Task: estimate the r2SCAN meta-GGA result for Mn2HTe (space group P21).
Answer: formation energy -0.23 eV per atom

Measurements on Bi2PbTe4 (trigonal, R-3m) find a density of 7.92 g/cm³.
Q: What does r²SCAN+rVV10 give for Bi2PbTe4 (space group No. 15)?
A: The density is 7.43 g/cm³, the energy above competing phases is 16 meV/atom and the cohesive energy is 2.92 eV/atom.

Q: What does r²SCAN+rVV10 give for the (001) face of GaZn2Pt3 (space group No. 123)?
A: The work function is 4.45 eV.

Q: What does r²SCANh give for CdMnIn4O8 (space group F-43m)?
A: The magnetic moment is 0.00 μB per atom.

Experimentally, Sc2O3 (Ia-3) has a static permittivity of 14.
Q: What does r2SCAN meta-GGA give for B-type Sc2O3 (space group C2/m)?
A: The static dielectric constant is 23.2.

Task: estimate the r2SCAN meta-GGA result for Nb9TaSc10O40 (space group No. 3).
Answer: electronic permittivity 4.95, lowest optical vibration at Γ 91 cm⁻¹, highest vibration at Γ, with the longitudinal shift 849 cm⁻¹ and mean frequency of the polar vibrations 258 cm⁻¹

Q: What does r²SCAN+rVV10 give for La4Se4I (space group No. 87)?
A: The formation energy is -2.13 eV per atom.

Task: estimate the r2SCAN meta-GGA result for Sn12Ga3K3Ge8 (space group No. 223).
Answer: shear modulus 27 GPa and Young's modulus 68 GPa

Task: estimate the r²SCAN+rVV10 result for ordered InSe0.25S0.75 (space group No. 6).
Answer: formation energy -0.69 eV per atom

Task: estimate the r2SCAN meta-GGA result for InAgEu2As2H2 (space group No. 115).
Answer: density 7.41 g/cm³, energy above competing phases 37 meV/atom and cohesive energy 3.20 eV/atom

When Li2O2 (P63/mmc) is measured, the density is 2.297 g/cm³.
Q: What does r2SCAN meta-GGA give for Li2O2 (space group No. 58)?
A: The density is 2.15 g/cm³, the energy above competing phases is 34 meV/atom and the cohesive energy is 3.70 eV/atom.

Task: estimate the r2SCAN meta-GGA result for the (103) surface of La2Mg (space group I4/mmm).
Answer: surface energy 0.79 J/m²